First-principles data

Q: What does optB88-vdW give for WRu₂Cu (Pmmm)?
A: The calculated energy gap is 0.0 eV.

Q: What does HSE06 hybrid DFT give for Ca₄NBiTe (Cmcm)?
A: The calculated energy gap is 1.3 eV.

Task: estimate the r2SCAN meta-GGA result for orthorhombic MgSiN₂ (Pna2₁) (+2.4% uniaxial strain along [100]).
Answer: calculated energy gap 4.6 eV
In experiments on unstrained MgSiN2 (wurtzite-type superstructure, orthorhombic, Pna21), the band gap is 5.6 eV (powder, X-ray absorption and emission spectroscopy).

Q: What does HSE06 hybrid DFT give for Mg₃Cd₂HgS₆ (C2/m)?
A: The calculated energy gap is 2.4 eV.

Task: estimate the DFT (PBEsol) result for CdPbO₃ (R3̄).
Answer: calculated energy gap 0.0 eV

Q: What does HISS give for Zr₃CN₂ (P6̄2m)?
A: The calculated energy gap is 0.0 eV.

Q: What does PBE0 give for zinc blende GaSb?
A: The calculated energy gap is 1.4 eV.
Experiment gives it a band gap of 0.81 eV (zincblende, 4 K).

Q: What does HSE06 hybrid DFT give for Mg₅S₄Te (I4̄m2) (-2% biaxial strain in the (001) plane)?
A: The calculated energy gap is 2.3 eV.

Task: estimate the HSE06 hybrid DFT result for MgHfN2 (R-3m).
Answer: calculated energy gap 2.2 eV

Q: What does vdW-DF2 give for In₂Al₄N₃As₃ (P3m1)?
A: The calculated energy gap is 0.0 eV.

Task: estimate the HISS result for Ga₅AlN₆ (Cmmm) (+1% biaxial strain in the (001) plane).
Answer: calculated energy gap 2.6 eV

Q: What does HSE06 hybrid DFT give for Ba3SrSbBr5 (Imm2)?
A: The calculated energy gap is 2.1 eV.

Q: What does DD-RSH-CAM give for RbCuO₂ (Cmcm)?
A: The calculated energy gap is 5.6 eV.

Task: estimate the r2SCAN meta-GGA result for FeSi-type RuGe (-1% uniaxial strain along [111]).
Answer: calculated energy gap 0.2 eV
Measurements on unstrained RuGe (B20 cubic, P213) find a band gap of 0.15 eV (ceramic, electrical resistivity).

Task: estimate the mBEEF result for Li2YO6I (R-3).
Answer: calculated energy gap 3.6 eV

Q: What does rev-vdW-DF2 give for LaSc2Ga2N5 (R-3m)?
A: The calculated energy gap is 0.2 eV.

Task: estimate the r2SCAN0 result for MgSb₂O₆ (P3̄1m).
Answer: calculated energy gap 5.5 eV
In the lab, MgSb2O6 (P42/mnm) shows an optical gap of 4.05 eV (the middle of three measurements from 3.86 to 4.3 eV, at an unstated temperature).

Q: What does DFT (PBEsol) give for AlGa₃P₄ (P3m1) (+3.6% shear strain between [0001] and [1-100])?
A: The calculated energy gap is 1.2 eV.

Q: What does HSE12s give for Cu₂CdSiS₄ (Pc)?
A: The calculated energy gap is 2.8 eV.
In experiments on Cu2CdSiS4 (wurtz-stannite, Pmn21), the band gap is 2.45 eV (300 K, indirect).

Task: estimate the TM result for In₂Al₂PSb₃ (Pmm2).
Answer: calculated energy gap 0.6 eV

Task: estimate the BEEF-vdW result for CsSnFBr₂ (P2₁/m) (at 3 GPa).
Answer: calculated energy gap 2.9 eV

Q: What does HSE06 hybrid DFT give for CuHg₂AlSe₄ (I4̄2m)?
A: The calculated energy gap is 0.9 eV.

Task: estimate the HSE03 result for LiGaTe₂ (P3m1).
Answer: calculated energy gap 0.2 eV
As measured, LiGaTe2 (chalcopyrite, I-42d) has a band gap of 2.31 eV.

Task: estimate the DFT (PBEsol) result for Ca3Al2Te6 (R3).
Answer: calculated energy gap 0.9 eV

Q: What does HSE06 hybrid DFT give for orthorhombic YInO₃?
A: The calculated energy gap is 4.3 eV.
When YInO3 (P63cm) is measured, the band gap is 3.8 eV (powder, diffuse reflectance edge).

Q: What does HSE06 hybrid DFT give for WMo₅Al₂ (P4̄m2)?
A: The calculated energy gap is 0.0 eV.

Task: estimate the GLLB-SC result for InAl₂P₃ (I4̄m2).
Answer: calculated energy gap 2.7 eV

Task: estimate the TASK result for Na2PbI4 (Cmmm) (+2.4% biaxial strain in the (001) plane).
Answer: calculated energy gap 4.3 eV

Task: estimate the r2SCAN+D3(BJ) result for Ca₂In₂S₅ (P3̄m1) (+0.8% biaxial strain in the (0001) plane).
Answer: calculated energy gap 1.1 eV

Task: estimate the r2SCAN+SOC result for Ca₂MgNP (P4/mmm) (remark: doubtful: the gap is so narrow that the bands may be crossed or inverted).
Answer: calculated energy gap 0.1 eV

Q: What does HLE16 give for CdHgZn2S4 (Cm) (+1.5% uniaxial strain along [010])?
A: The calculated energy gap is 2.3 eV.

Task: estimate the HSE06 hybrid DFT result for YCd₂PO₆ (R3̄).
Answer: calculated energy gap 3.6 eV